First-principles data

According to GGA-PBE, ordered TiSi₀.₇₅Ge₀.₂₅ (P2/m, monoclinic) ((001) biaxial strain, ε = -1%) has a volume of 14.9 Å³ per atom.
At the GGA-PBE level, Y₂Co₈GaAl intermetallic (Cmmm, orthorhombic) (remark: doubtful: it includes the strain energy of another functional's geometry) shows an energy of formation of -0.23 eV per atom.
According to GGA-PBE, a nanosheet of ZrSe₂ (zirconium selenide) (in-plane uniaxial ε = +3%, ⊥ shortest lattice translation) has an ionization potential of 5.52 eV.
According to PBE0@PBE, demicheleite-(Cl) (BiSCl) (Pnma) has a calculated smallest direct gap of 3.200 eV. In experiments on it, the band gap is 1.89 eV (experimental value quoted from Springer Materials).
According to PBE+U, EuZn₃Si₃ (europium zinc silicide) (P6₃/mmc, hexagonal) has an energy of formation of 0.09 eV per atom.
According to GGA-PBE, orthorhombic PtSi (Pnma, orthorhombic) (remark: doubtful: it includes the strain energy of another functional's geometry) has an energy of formation of -0.64 eV per atom. As measured, PtSi (Pnma) has a formation enthalpy of -120 kJ/mol, or -0.62 eV/atom (298.15 K).
At the SevenNet-l3i5 (machine-learned potential) level, TiMnGa₂ intermetallic (Cmmm, orthorhombic) ((001) biaxial strain, ε = +1.5%) shows an energy relative to the unstrained cell of 2.080 meV/atom and a mean in-plane stress, positive in tension of 1.449 GPa.
At the GGA-PBE level, HfZrGeTiO₈ (I-4, tetragonal) shows a volume of 10.8 Å³ per atom.
According to LDA, AgSnF₆ (silver tin fluoride) (P-1, triclinic) ((001) biaxial strain, ε = +3%) has a lattice constant a of 5.035 Å, a lattice constant b of 5.161 Å, a lattice constant c of 5.502 Å, a density of 5.135 g/cm³, a shortest distance from Ag to its first shell of neighbours of 2.080 Å and a longest distance from Ag to its first shell of neighbours of 2.087 Å. As measured, AgSnF6 (P-1) has a = 5.204, b = 5.253, c = 5.632 Å (powder, on the paper's own axes).
At the GGA-PBEsol level, Sr2TiRuO6 (P4/mmm) (+1.2% biaxial strain in the (100) plane) shows a net moment of 0.04 μB per atom.
According to GGA-PBE, In₇P₅As₂ (R3m, rhombohedral) ((0001) biaxial strain, ε = +1.5%) has a volume of 27.9 Å³ per atom.
At the GFN1-xTB (tight binding) level, SnSi₃CGe₃ (Pmm2, orthorhombic) ((001) biaxial strain, ε = -3.6%) shows a density of states within about 0.2 eV of the Fermi level of 0.150 states/eV per atom, an energy relative to the unstrained cell of 23.44 meV/atom and a mean in-plane stress, positive in tension of -5.251 GPa.
According to PET-OMat-S (machine-learned potential), Ti₅VC₄ (titanium vanadium carbide) (P-3m1, trigonal) has an elastic constant C11 of 351.3 GPa, an elastic constant C12 of 76.46 GPa, an elastic constant C13 of 48.79 GPa, an elastic constant C33 of 328.6 GPa and an elastic constant C44 of -61.01 GPa.
According to PET-OMAD-S (machine-learned potential), HfZr₂CN₂ (P3m1, trigonal) (+1.2% uniaxial deformation along [0001]) has a volume of 12.0 Å³ per atom.
At the AM05 level, AlB2-type CrB₂ (under an applied pressure of 8 GPa) shows a net moment of 0.05 μB per atom.
At the LDA level, ordered ZnS₀.₅Se₀.₅ (P3m1, trigonal) shows a volume of 20.6 Å³ per atom.
At the GGA-PBE level, TiTaNb₅N₇ (titanium tantalum niobium nitride) (I4mm, tetragonal) shows a volume of 10.6 Å³ per atom.
At the GGA-PBEsol level, NbCoAl intermetallic (Amm2, orthorhombic) (uniaxial [010] strain of +1%, laterally clamped) shows a calculated band gap of 0.00 eV.
According to PBE+D3(BJ), ordered SnS₀.₅Se₁.₅ (P-3m1, trigonal) (+1% uniaxial deformation along [1-100]) has a volume of 24.9 Å³ per atom.
According to PET-OMAD-S (machine-learned potential), ZrPtSi (zirconium platinum silicide) (Pnma, orthorhombic) ((001) biaxial strain, ε = +1.5%) has an energy relative to the unstrained cell of 6.922 meV/atom and a mean in-plane stress, positive in tension of 4.487 GPa.
According to PBE+D3(BJ), 3R-MoSe₂ ((0001) biaxial strain, ε = -1%) has a lattice constant a of 3.251 Å, a lattice constant c of 19.10 Å, a density of 7.235 g/cm³, a mean distance to the nearest neighbour of 2.522 Å, a shortest distance from Mo to its first shell of neighbours of 2.521 Å and a longest distance from Mo to its first shell of neighbours of 2.523 Å. Experimentally, unstrained MoSe2 (2H, P63/mmc) has a density of 6.9 g/cm³. Experimentally, unstrained MoSe2 (3R, R3m) has a = 3.296 Å.
At the HSE06 level, Pb₂SnTiO₆ (lead tin titanium oxide) (P4/mmm, tetragonal) (under an applied pressure of 9 GPa) shows a calculated smallest direct gap of 3.017 eV.
At the r²SCAN level, SrAl₂HfO₆ (strontium aluminum hafnium oxide) (Imm2, orthorhombic) shows a mean electron mass of 1.15 electron masses.
According to GGA-PBE, PdAgSn8 (C222) (remark: doubtful: it includes the strain energy of another functional's geometry) has an energy of formation of -0.08 eV per atom.
At the revTPSS level, MgCu2-type CaAl₂ shows a volume of 21.0 Å³ per atom. As measured, it has a volume of 21.49 Å³/atom (diffraction).
According to PET-OMAD-S (machine-learned potential), ZrTaNbN3 (Imm2) has a volume of 10.9 Å³ per atom.
According to PET-MAD-S 1.6 (machine-learned potential), CuPt-ordered InAs₀.₅Sb₀.₅ has a bulk modulus of 48 GPa.
According to r²SCAN, LuGa3O6 (Cm) has a mean electron mass of 0.31 electron masses.
According to GGA-PBEsol, SiC (C2/m, monoclinic) has a bulk modulus of 199 GPa. As measured, SiC (phase not stated) has a bulk modulus of 226.5 GPa (ceramic, hot-pressed with AlN sintering aid, ultrasonic).
According to GGA-PBE, Ta₄WHf₂C₇ (tantalum tungsten hafnium carbide) (Cm, monoclinic) has a volume of 11.4 Å³ per atom.
At the GGA-PBE level, AlW intermetallic (P3m1, trigonal) shows a calculated band gap of 0.00 eV.
According to SevenNet-l3i5 (machine-learned potential), YAlSe₃ (yttrium aluminum selenide) (R-3c, rhombohedral) has an energy of formation of -1.16 eV per atom.